- Al7 Ge1 Sb7 Si1 Sn2 (P3m1): r²SCAN+rVV10 highest principal lattice thermal conductivity (LTC) at 300 K from an r2SCAN phonon BTE calculation 36.43 W/m-K
- anti-La2O3-type Mg3Sb2, temperature: 300: r²SCAN+rVV10 highest principal lattice thermal conductivity (LTC) at 300 K from an r2SCAN phonon BTE calculation 1.60 W/m-K, isotopically pure average lattice thermal conductivity at 300 K (r2SCAN, BTE) 1.58 W/m-K, r2SCAN BTE 4ph share of heat-carrying phonon scattering at T = 300 K 13.0 %, r2SCAN BTE mean free path Λ_50 at 50% thermal conductivity accumulation at 300 K 7.7 nm, lattice contribution to the thermal conductivity along a at 300 K (Boltzmann transport, r2SCAN functional) 1.55 W/m-K, component of the lattice thermal conductivity tensor along b at 300 K (DFT-r2SCAN, BTE) 1.55 W/m-K; vs observed: thermal conductivity 1.55 W/(m K) (single crystal, in the basal plane, steady state below 300 K)
- ferroelectric LiNbO3 (R3c): DFT-r2SCAN highest principal lattice thermal conductivity (LTC) at 300 K from an r2SCAN phonon BTE calculation 5.52 W/m-K
- Cu1 Te2 Y1 (P3m1), temperature: 300: DFT-r2SCAN highest principal lattice thermal conductivity (LTC) at 300 K from an r2SCAN phonon BTE calculation 4.25 W/m-K, isotopically pure average lattice thermal conductivity at 300 K (r2SCAN, BTE) 3.90 W/m-K, r2SCAN BTE 4ph share of heat-carrying phonon scattering at T = 300 K 11.2 %, r2SCAN BTE mean free path Λ_50 at 50% thermal conductivity accumulation at 300 K 56.5 nm, lattice contribution to the thermal conductivity along a at 300 K (Boltzmann transport, r2SCAN functional) 4.25 W/m-K, component of the lattice thermal conductivity tensor along b at 300 K (DFT-r2SCAN, BTE) 4.25 W/m-K
- Au1 O2 Sc1 (R-3m), temperature: 300: DFT-r2SCAN highest principal lattice thermal conductivity (LTC) at 300 K from an r2SCAN phonon BTE calculation 21.60 W/m-K, isotopically pure average lattice thermal conductivity at 300 K (r2SCAN, BTE) 17.55 W/m-K, r2SCAN BTE 4ph share of heat-carrying phonon scattering at T = 300 K 13.6 %, r2SCAN BTE mean free path Λ_50 at 50% thermal conductivity accumulation at 300 K 41.5 nm, lattice contribution to the thermal conductivity along a at 300 K (Boltzmann transport, r2SCAN functional) 15.52 W/m-K, component of the lattice thermal conductivity tensor along b at 300 K (DFT-r2SCAN, BTE) 15.52 W/m-K
- Al1 B1 N2 (I-42d), temperature: 300, grain: 20: DFT-r2SCAN highest principal lattice thermal conductivity (LTC) at 300 K from an r2SCAN phonon BTE calculation 120.13 W/m-K, isotopically pure average lattice thermal conductivity at 300 K (r2SCAN, BTE) 115.84 W/m-K, r2SCAN BTE 4ph share of heat-carrying phonon scattering at T = 300 K 1.1 %, r2SCAN BTE mean free path Λ_50 at 50% thermal conductivity accumulation at 300 K 144.1 nm, lattice contribution to the thermal conductivity along a at 300 K (Boltzmann transport, r2SCAN functional) 120.13 W/m-K, component of the lattice thermal conductivity tensor along b at 300 K (DFT-r2SCAN, BTE) 120.13 W/m-K
- NaGa4N4H (P3m1), temperature: 300: DFT-r2SCAN highest principal lattice thermal conductivity (LTC) at 300 K from an r2SCAN phonon BTE calculation 57.14 W/m-K, isotopically pure average lattice thermal conductivity at 300 K (r2SCAN, BTE) 42.07 W/m-K, r2SCAN BTE 4ph share of heat-carrying phonon scattering at T = 300 K 8.0 %, r2SCAN BTE mean free path Λ_50 at 50% thermal conductivity accumulation at 300 K 78.0 nm, lattice contribution to the thermal conductivity along a at 300 K (Boltzmann transport, r2SCAN functional) 57.14 W/m-K, component of the lattice thermal conductivity tensor along b at 300 K (DFT-r2SCAN, BTE) 57.14 W/m-K
- ZnSiSb2 (I-42d), temperature: 300: DFT-r2SCAN highest principal lattice thermal conductivity (LTC) at 300 K from an r2SCAN phonon BTE calculation 20.99 W/m-K, isotopically pure average lattice thermal conductivity at 300 K (r2SCAN, BTE) 21.15 W/m-K, r2SCAN BTE 4ph share of heat-carrying phonon scattering at T = 300 K 13.1 %, r2SCAN BTE mean free path Λ_50 at 50% thermal conductivity accumulation at 300 K 411.3 nm, lattice contribution to the thermal conductivity along a at 300 K (Boltzmann transport, r2SCAN functional) 20.99 W/m-K, component of the lattice thermal conductivity tensor along b at 300 K (DFT-r2SCAN, BTE) 20.99 W/m-K
- ordered Ga0.5Al0.5P (P-4m2), temperature: 300, grain: 20: DFT-r2SCAN highest principal lattice thermal conductivity (LTC) at 300 K from an r2SCAN phonon BTE calculation 57.13 W/m-K, isotopically pure average lattice thermal conductivity at 300 K (r2SCAN, BTE) 53.77 W/m-K, r2SCAN BTE 4ph share of heat-carrying phonon scattering at T = 300 K 5.9 %, r2SCAN BTE mean free path Λ_50 at 50% thermal conductivity accumulation at 300 K 305.2 nm, lattice contribution to the thermal conductivity along a at 300 K (Boltzmann transport, r2SCAN functional) 57.13 W/m-K, component of the lattice thermal conductivity tensor along b at 300 K (DFT-r2SCAN, BTE) 57.13 W/m-K
- Sr2HfSe4 (Pbam), temperature: 300: r²SCAN+rVV10 highest principal lattice thermal conductivity (LTC) at 300 K from an r2SCAN phonon BTE calculation 2.49 W/m-K, isotopically pure average lattice thermal conductivity at 300 K (r2SCAN, BTE) 1.57 W/m-K, r2SCAN BTE 4ph share of heat-carrying phonon scattering at T = 300 K 14.8 %, r2SCAN BTE mean free path Λ_50 at 50% thermal conductivity accumulation at 300 K 7.7 nm, lattice contribution to the thermal conductivity along a at 300 K (Boltzmann transport, r2SCAN functional) 1.33 W/m-K, component of the lattice thermal conductivity tensor along b at 300 K (DFT-r2SCAN, BTE) 0.86 W/m-K
- calcite-type gallium borate, temperature: 300: DFT-r2SCAN highest principal lattice thermal conductivity (LTC) at 300 K from an r2SCAN phonon BTE calculation 17.54 W/m-K, isotopically pure average lattice thermal conductivity at 300 K (r2SCAN, BTE) 17.46 W/m-K, r2SCAN BTE 4ph share of heat-carrying phonon scattering at T = 300 K 2.8 %, r2SCAN BTE mean free path Λ_50 at 50% thermal conductivity accumulation at 300 K 39.0 nm, lattice contribution to the thermal conductivity along a at 300 K (Boltzmann transport, r2SCAN functional) 16.91 W/m-K, component of the lattice thermal conductivity tensor along b at 300 K (DFT-r2SCAN, BTE) 16.91 W/m-K
- Mg7Cd3Se2S8 (P3m1), temperature: 300: DFT-r2SCAN highest principal lattice thermal conductivity (LTC) at 300 K from an r2SCAN phonon BTE calculation 11.51 W/m-K, isotopically pure average lattice thermal conductivity at 300 K (r2SCAN, BTE) 8.92 W/m-K, r2SCAN BTE 4ph share of heat-carrying phonon scattering at T = 300 K 17.0 %, r2SCAN BTE mean free path Λ_50 at 50% thermal conductivity accumulation at 300 K 30.7 nm, lattice contribution to the thermal conductivity along a at 300 K (Boltzmann transport, r2SCAN functional) 11.51 W/m-K, component of the lattice thermal conductivity tensor along b at 300 K (DFT-r2SCAN, BTE) 11.51 W/m-K
- ordered Mg0.5Hg0.5Te (R3m): r²SCAN+rVV10 highest principal lattice thermal conductivity (LTC) at 300 K from an r2SCAN phonon BTE calculation 1.77 W/m-K
- ordered In0.25Al0.75As (R3m), temperature: 300: r²SCAN+rVV10 highest principal lattice thermal conductivity (LTC) at 300 K from an r2SCAN phonon BTE calculation 32.69 W/m-K, isotopically pure average lattice thermal conductivity at 300 K (r2SCAN, BTE) 26.51 W/m-K, r2SCAN BTE 4ph share of heat-carrying phonon scattering at T = 300 K 15.3 %, r2SCAN BTE mean free path Λ_50 at 50% thermal conductivity accumulation at 300 K 136.2 nm, lattice contribution to the thermal conductivity along a at 300 K (Boltzmann transport, r2SCAN functional) 32.69 W/m-K, component of the lattice thermal conductivity tensor along b at 300 K (DFT-r2SCAN, BTE) 32.69 W/m-K
- S1 Se3 (P3_121), temperature: 300: r²SCAN+rVV10 highest principal lattice thermal conductivity (LTC) at 300 K from an r2SCAN phonon BTE calculation 3.06 W/m-K, isotopically pure average lattice thermal conductivity at 300 K (r2SCAN, BTE) 1.50 W/m-K, r2SCAN BTE 4ph share of heat-carrying phonon scattering at T = 300 K 10.0 %, r2SCAN BTE mean free path Λ_50 at 50% thermal conductivity accumulation at 300 K 11.3 nm, lattice contribution to the thermal conductivity along a at 300 K (Boltzmann transport, r2SCAN functional) 0.70 W/m-K, component of the lattice thermal conductivity tensor along b at 300 K (DFT-r2SCAN, BTE) 0.70 W/m-K
- TeSe2 (C2): r²SCAN+rVV10 highest principal lattice thermal conductivity (LTC) at 300 K from an r2SCAN phonon BTE calculation 3.66 W/m-K
- Mg2GeO4 (magnesium orthogermanate) (Fd-3m), temperature: 300: DFT-r2SCAN highest principal lattice thermal conductivity (LTC) at 300 K from an r2SCAN phonon BTE calculation 34.28 W/m-K, isotopically pure average lattice thermal conductivity at 300 K (r2SCAN, BTE) 35.86 W/m-K, r2SCAN BTE 4ph share of heat-carrying phonon scattering at T = 300 K 2.5 %, r2SCAN BTE mean free path Λ_50 at 50% thermal conductivity accumulation at 300 K 119.1 nm, lattice contribution to the thermal conductivity along a at 300 K (Boltzmann transport, r2SCAN functional) 34.28 W/m-K, component of the lattice thermal conductivity tensor along b at 300 K (DFT-r2SCAN, BTE) 34.28 W/m-K
- ordered Ga0.5Al0.5N (P3m1), temperature: 300: DFT-r2SCAN highest principal lattice thermal conductivity (LTC) at 300 K from an r2SCAN phonon BTE calculation 212.97 W/m-K, isotopically pure average lattice thermal conductivity at 300 K (r2SCAN, BTE) 200.30 W/m-K, r2SCAN BTE 4ph share of heat-carrying phonon scattering at T = 300 K 3.0 %, r2SCAN BTE mean free path Λ_50 at 50% thermal conductivity accumulation at 300 K 527.5 nm, lattice contribution to the thermal conductivity along a at 300 K (Boltzmann transport, r2SCAN functional) 212.97 W/m-K, component of the lattice thermal conductivity tensor along b at 300 K (DFT-r2SCAN, BTE) 212.97 W/m-K
- La2 N7 P3 (P-42_1m), temperature: 300: DFT-r2SCAN highest principal lattice thermal conductivity (LTC) at 300 K from an r2SCAN phonon BTE calculation 15.37 W/m-K, isotopically pure average lattice thermal conductivity at 300 K (r2SCAN, BTE) 15.10 W/m-K, r2SCAN BTE 4ph share of heat-carrying phonon scattering at T = 300 K 3.0 %, r2SCAN BTE mean free path Λ_50 at 50% thermal conductivity accumulation at 300 K 141.9 nm, lattice contribution to the thermal conductivity along a at 300 K (Boltzmann transport, r2SCAN functional) 15.37 W/m-K, component of the lattice thermal conductivity tensor along b at 300 K (DFT-r2SCAN, BTE) 15.37 W/m-K
- Cd1 Sb2 (P2_1/c): r²SCAN+rVV10 highest principal lattice thermal conductivity (LTC) at 300 K from an r2SCAN phonon BTE calculation 3.23 W/m-K
- scheelite cerium(IV) germanate, temperature: 300: DFT-r2SCAN highest principal lattice thermal conductivity (LTC) at 300 K from an r2SCAN phonon BTE calculation 7.53 W/m-K, isotopically pure average lattice thermal conductivity at 300 K (r2SCAN, BTE) 7.10 W/m-K, r2SCAN BTE 4ph share of heat-carrying phonon scattering at T = 300 K 3.1 %, r2SCAN BTE mean free path Λ_50 at 50% thermal conductivity accumulation at 300 K 31.5 nm, lattice contribution to the thermal conductivity along a at 300 K (Boltzmann transport, r2SCAN functional) 7.53 W/m-K, component of the lattice thermal conductivity tensor along b at 300 K (DFT-r2SCAN, BTE) 7.53 W/m-K
- LiMoO2 (P-1): DFT-r2SCAN highest principal lattice thermal conductivity (LTC) at 300 K from an r2SCAN phonon BTE calculation 7.05 W/m-K
- Mg2CdV2O8 (Cmce): DFT-r2SCAN highest principal lattice thermal conductivity (LTC) at 300 K from an r2SCAN phonon BTE calculation 4.51 W/m-K
- CaTa2O4 (Pbcm), temperature: 300: DFT-r2SCAN highest principal lattice thermal conductivity (LTC) at 300 K from an r2SCAN phonon BTE calculation 47.07 W/m-K, isotopically pure average lattice thermal conductivity at 300 K (r2SCAN, BTE) 35.43 W/m-K, r2SCAN BTE 4ph share of heat-carrying phonon scattering at T = 300 K 3.0 %, r2SCAN BTE mean free path Λ_50 at 50% thermal conductivity accumulation at 300 K 96.6 nm, lattice contribution to the thermal conductivity along a at 300 K (Boltzmann transport, r2SCAN functional) 46.33 W/m-K, component of the lattice thermal conductivity tensor along b at 300 K (DFT-r2SCAN, BTE) 11.03 W/m-K
- Mg1 O3 Zn2 (P6_3mc), temperature: 300: DFT-r2SCAN highest principal lattice thermal conductivity (LTC) at 300 K from an r2SCAN phonon BTE calculation 39.82 W/m-K, isotopically pure average lattice thermal conductivity at 300 K (r2SCAN, BTE) 38.00 W/m-K, r2SCAN BTE 4ph share of heat-carrying phonon scattering at T = 300 K 7.8 %, r2SCAN BTE mean free path Λ_50 at 50% thermal conductivity accumulation at 300 K 86.4 nm, lattice contribution to the thermal conductivity along a at 300 K (Boltzmann transport, r2SCAN functional) 39.82 W/m-K, component of the lattice thermal conductivity tensor along b at 300 K (DFT-r2SCAN, BTE) 39.82 W/m-K
- Si2Te3 (silicon telluride) (C2/c): r²SCAN+rVV10 highest principal lattice thermal conductivity (LTC) at 300 K from an r2SCAN phonon BTE calculation 6.48 W/m-K
- Ag2MgSiTe4 (I-4), temperature: 300: r²SCAN+rVV10 highest principal lattice thermal conductivity (LTC) at 300 K from an r2SCAN phonon BTE calculation 0.87 W/m-K, isotopically pure average lattice thermal conductivity at 300 K (r2SCAN, BTE) 0.86 W/m-K, r2SCAN BTE 4ph share of heat-carrying phonon scattering at T = 300 K 27.7 %, r2SCAN BTE mean free path Λ_50 at 50% thermal conductivity accumulation at 300 K 33.5 nm, lattice contribution to the thermal conductivity along a at 300 K (Boltzmann transport, r2SCAN functional) 0.87 W/m-K, component of the lattice thermal conductivity tensor along b at 300 K (DFT-r2SCAN, BTE) 0.87 W/m-K
- ordered W0.5Mo0.5N2 (P-6m2), temperature: 300: DFT-r2SCAN highest principal lattice thermal conductivity (LTC) at 300 K from an r2SCAN phonon BTE calculation 148.32 W/m-K, isotopically pure average lattice thermal conductivity at 300 K (r2SCAN, BTE) 172.34 W/m-K, r2SCAN BTE 4ph share of heat-carrying phonon scattering at T = 300 K 1.0 %, r2SCAN BTE mean free path Λ_50 at 50% thermal conductivity accumulation at 300 K 206.5 nm, lattice contribution to the thermal conductivity along a at 300 K (Boltzmann transport, r2SCAN functional) 148.32 W/m-K, component of the lattice thermal conductivity tensor along b at 300 K (DFT-r2SCAN, BTE) 148.32 W/m-K
- Ag1 Al2 As5 Ge2 (C2), temperature: 300, grain: 50: DFT-r2SCAN highest principal lattice thermal conductivity (LTC) at 300 K from an r2SCAN phonon BTE calculation 8.24 W/m-K, isotopically pure average lattice thermal conductivity at 300 K (r2SCAN, BTE) 8.12 W/m-K, r2SCAN BTE 4ph share of heat-carrying phonon scattering at T = 300 K 10.4 %, r2SCAN BTE mean free path Λ_50 at 50% thermal conductivity accumulation at 300 K 242.1 nm, lattice contribution to the thermal conductivity along a at 300 K (Boltzmann transport, r2SCAN functional) 8.06 W/m-K, component of the lattice thermal conductivity tensor along b at 300 K (DFT-r2SCAN, BTE) 7.88 W/m-K
- BP (boron phosphide) (R3m), temperature: 300: r²SCAN+rVV10 highest principal lattice thermal conductivity (LTC) at 300 K from an r2SCAN phonon BTE calculation 417.14 W/m-K, isotopically pure average lattice thermal conductivity at 300 K (r2SCAN, BTE) 418.76 W/m-K, r2SCAN BTE 4ph share of heat-carrying phonon scattering at T = 300 K 1.8 %, r2SCAN BTE mean free path Λ_50 at 50% thermal conductivity accumulation at 300 K 696.4 nm, lattice contribution to the thermal conductivity along a at 300 K (Boltzmann transport, r2SCAN functional) 417.14 W/m-K, component of the lattice thermal conductivity tensor along b at 300 K (DFT-r2SCAN, BTE) 417.14 W/m-K; vs observed: BP (F-43m): thermal conductivity 350 W/(m K) (300 K)
- S2 Sc2 Se1 (Immm): DFT-r2SCAN highest principal lattice thermal conductivity (LTC) at 300 K from an r2SCAN phonon BTE calculation 12.58 W/m-K
- Ba3 K2 O15 Ta2 W2 (P-3m1), temperature: 300: DFT-r2SCAN highest principal lattice thermal conductivity (LTC) at 300 K from an r2SCAN phonon BTE calculation 3.05 W/m-K, isotopically pure average lattice thermal conductivity at 300 K (r2SCAN, BTE) 2.37 W/m-K, r2SCAN BTE 4ph share of heat-carrying phonon scattering at T = 300 K 10.8 %, r2SCAN BTE mean free path Λ_50 at 50% thermal conductivity accumulation at 300 K 8.0 nm, lattice contribution to the thermal conductivity along a at 300 K (Boltzmann transport, r2SCAN functional) 3.05 W/m-K, component of the lattice thermal conductivity tensor along b at 300 K (DFT-r2SCAN, BTE) 3.05 W/m-K